DFT-PBE gives A15 Zr3Au a volume of 21.0 Å³ per atom. In the lab, it shows a volume of 20.64 Å³/atom (diffraction). DFT-PBEsol predicts that InGaAl2N4 in P3m1 (-1% axial strain in the [1-100] direction) has a volume of 11.8 Å³ per atom.